ordered In0.5Ga0.5P (P3m1), (0001) plane strained biaxially by +0.8% | MACE-MPA-0 (machine-learned potential) | volume 24.1 A^3/atom
Sc2Ge2S5 (P-3m1) | rev-vdW-DF2 | volume 20.7 A^3/atom
Hg6S2SeTe3 (Cm), (001) plane strained biaxially by +2% | MACE-MPA-0+D3(BJ) (machine-learned potential) | volume 31.4 A^3/atom
CsCl-type MnHg | PBE | volume 18.1 A^3/atom [expt.: volume 18.38 Å³/atom (diffraction)]
Ti8CN3 (C222), (001) plane strained biaxially by +3% | GFN1-xTB (tight binding) | volume 12.7 A^3/atom
W4MoN5 (P-6m2), -1.6% biaxial strain in the (0001) plane | PBEsol | volume 9.9 A^3/atom
SnPt2S6 (P-31m), (0001) plane strained biaxially by +1% | rev-vdW-DF2 | volume 21.0 A^3/atom
Co2ZrSnH6 (Amm2), (001) plane strained biaxially by +1.6% | PBEsol | volume 8.6 A^3/atom
PdCoNi6 (R-3m), at a pressure of 5 GPa | PET-OMat-S (machine-learned potential) | volume 11.2 A^3/atom
W4SSe6Te (Cm), (100) plane strained biaxially by -1.5% | GFN1-xTB (tight binding) | volume 18.2 A^3/atom
Bi2Te (P4/nmm), at a pressure of 0.5 GPa | PBE+D3(BJ) | volume 29.7 A^3/atom
B4NP2As (Amm2), at 8 GPa | PBEsol | volume 10.2 A^3/atom